Computed values

K2NiF4-type strontium orthotitanate, at the r2SCAN geometry by r²SCANh → calculated E$_g$^dir 3.43 eV
chalcopyrite FeAgSe$_2$ (space group I$\bar{4}$2d) by MS2 → calculated E$_g$^dir 0.82 eV
wurtz-stannite CdLi$_2$GeS$_4$ by B3LYP → calculated E$_g$^dir 3.57 eV [measured: optical gap = 3.15 eV (powder, direct, diffuse reflectance)]
bismuth oxyselenide (space group I4/mmm), at the r2SCAN geometry by G₀W₀@PBE → calculated E$_g$^dir 1.98 eV
Na2CdGe2Se6 (space group Cc) by LDA → calculated E$_g$^dir 1.34 eV
yttrium gallium garnet (Y$_3$Ga$_5$O$_{12}$) by B3LYP → calculated E$_g$^dir 5.50 eV [measured: optical gap = 5.93 eV (8 K, host exciton peak)]
CdTbCsSe$_3$ (space group Cmcm) by LAK (remark: 4f levels left out) → calculated E$_g$^dir 2.87 eV [measured: band gap = 2.67 eV (single crystal, (010) face)]
PbBrF (space group P4/nmm) by HSE06 → calculated E$_g$^dir 3.59 eV
barium zinc pyrophosphate (space group P$\bar{1}$) by r²SCAN+D3 → calculated E$_g$^dir 5.33 eV
NaGe$_3$P$_3$ (space group Pmc2$_1$), at the r2SCAN geometry by an optimally tuned hybrid with spin-orbit coupling → calculated E$_g$^dir 2.21 eV
perovskite lanthanum rhodate, at the r2SCAN geometry by B3LYP → calculated E$_g$^dir 2.46 eV [measured: band gap = 1.35 eV]
Rb$_4$GeP$_4$Se$_{12}$ (space group Pca2$_1$), geometry from r2SCAN plus rVV10 nonlocal correlation by PBE0 → calculated E$_g$^dir 2.94 eV
calcium tantalum oxynitride (space group Pmc2$_1$), at the r2SCAN geometry by an optimally tuned hybrid with spin-orbit coupling → calculated E$_g$^dir 2.86 eV [measured: CaTaO2N (alloy, Pnma): band gap = 2.44 eV]
α-magnesium hydride (space group P4$_2$/mnm), at the r2SCAN geometry by evGW0 → calculated E$_g$^dir 7.61 eV
NdN (space group Fm-3m), on the r2SCAN structure by B3LYP (remark: 4f levels left out) → calculated E$_g$^dir 1.15 eV
orthorhombic bismuth tantalate by HSE06, corrected for spin-orbit coupling → calculated E$_g$^dir 4.26 eV [measured: BiTaO4 (P-1): band gap = 2.77 eV (powder, UV-visible diffuse reflectance)]
H-form tetraphosphorus decaoxide by B3LYP → calculated E$_g$^dir 8.09 eV
In$_2$Na$_2$SiS$_6$ (space group Cc) by optB88-vdW → calculated E$_g$^dir 2.15 eV [measured: band gap = 3.27 eV (monoclinic)]
stannite-type CZGSe, at the HSE06 geometry by DD-RSH-CAM with spin-orbit coupling → calculated E$_g$^dir 1.13 eV [measured: Cu2ZnGeSe4 (I-4): band gap = 1.38 eV (powder, diffuse reflectance)]
P-phase sodium niobium oxide (space group Pbcm), at the r2SCAN geometry by HSE06 with spin-orbit coupling → calculated E$_g$^dir 3.85 eV [measured: smallest direct gap = 4.45 eV (295 K, spectroscopic ellipsometry)]
NaAsS2 (space group P21/c) by PBE+D3 → calculated E$_g$^dir 1.44 eV [measured: band gap = 2.23 eV]
Cs4Ge(P2Se6)2 (space group Pca21), on the r2SCAN+rVV10 structure by G₀W₀@r²SCAN → calculated E$_g$^dir 2.72 eV
tricalcium tungstate (space group P2$_1$/c) by r²SCANh → calculated E$_g$^dir 4.73 eV
Rb$_2$Zn$_3$Se$_4$O$_{12}$ (space group P2$_1$/c), at the r2SCAN geometry by PBE0 → calculated E$_g$^dir 6.43 eV